Simulation summary

r2SCAN gives tetragonal SrC2 in I4/mmm (+2% uniaxial strain along [110], other dimensions held) a computed direct band gap of 2.811 eV.
HSE06@PBE gives tetragonal AlInN2 in No. 122 a computed direct band gap of 2.504 eV. When Al0.5In0.5N (alloy, wurtzite, P63mc) is measured, the optical gap is 2.56 eV (film, sputtered on sapphire, degenerate n-type 10^20-10^21 cm-3, Burstein-Moss shifted).
PBE predicts that LaYO3 in P3m1 has a computed direct band gap of 4.442 eV.
HSE06@PBE predicts that MgZnO2 in P-6m2 (+1% biaxial strain in the (0001) plane) has a computed direct band gap of 3.812 eV. In experiments on MgZnO2 (alloy, P63mc), the band gap is 4.5 eV (film).
PBEsol predicts that tetragonal MgCd2S2Se in No. 119 has a computed direct band gap of 1.315 eV.
HSE06@PBE predicts that NaCl-type strontia has a computed direct band gap of 5.082 eV. When it is measured, the smallest direct gap is 5.79 eV (NaCl type, single crystal, 2 K, direct gap at X point).
HSE06@PBE predicts that cubic barium difluoride in No. 225 (under uniaxial strain of +1.5% in the [110] direction) has a computed direct band gap of 8.943 eV. Measurements on unstrained BaF2 (Fm-3m) find a smallest direct gap of 11.0 eV (far-UV reflectance).
GW (G0W0 from PBEsol) gives cubic NiHfGe in No. 216 (-1.2% biaxial strain parallel to (001)) a computed direct band gap of 1.853 eV.